Computed values

monoclinic AgInCl₄ [C2/m, No. 12] ((100) in-plane biaxial strain of +0.75%) was studied in PET-OMAD-S+D3(BJ) (machine-learned potential), where its mean atomic volume equals 23.5 Å³/atom.
Within MACE-MPA-0 (machine-learned potential), orthorhombic Hf₂ZrVO₈ [Cmmm, No. 65] ((001) in-plane biaxial strain of -3.6%) is found to have a mean atomic volume of 11.8 Å³/atom.
Within DFT-PBEsol, trigonal MgZn₂Te₃ [P3m1, No. 156] is found to have a mean atomic volume of 29.7 Å³/atom.
TaSbO5 [Pm] was studied in DFT-PBEsol, where its mean atomic volume equals 13.8 Å³/atom.
SnZnO2 [P4mm] was studied in r²SCAN+D3(BJ), where its mean atomic volume equals 16.6 Å³/atom.
monoclinic WMo₄As₃P₂ [Cm, No. 8] ((010) in-plane biaxial strain of +1%) was studied in SevenNet-0 (machine-learned potential), where its mean atomic volume equals 16.1 Å³/atom.
Within RPBE, Li2HOI [Pnma] is found to have a mean atomic volume of 21.2 Å³/atom. As measured, it has a volume of 19.12 Å³/atom (diffraction).
CaCu5-type SrCu₅ [P6/mmm, No. 191] was studied in DFT-PBEsol, where its mean atomic volume equals 15.4 Å³/atom. Experimentally, SrCu5 (P6/mmm) has a volume of 16.21 Å³/atom (diffraction).